Simulation summary

DFT (PBEsol) run on Zn2CaAs2 (P-3m1, #164), at 6 GPa (remark: without LO-TO splitting) finished: highest optical phonon frequency at Γ = 238 cm⁻¹
DFT (PBEsol) run on Fe2BaP2 (I4/mmm, #139) (remark: without LO-TO splitting) finished: highest optical phonon frequency at Γ = 432 cm⁻¹
DFT (PBEsol) run on 2H-CuInO2 (P63/mmc) (remark: without LO-TO splitting) finished: highest optical phonon frequency at Γ = 710 cm⁻¹ [measured: CuInO2 (3-layer polytype, R-3m): highest zone-centre phonon 678 cm⁻¹ (powder, Raman)]
DFT (PBEsol) run on Ti2RuCu (P4/mmm) (remark: without LO-TO splitting) finished: highest optical phonon frequency at Γ = 321 cm⁻¹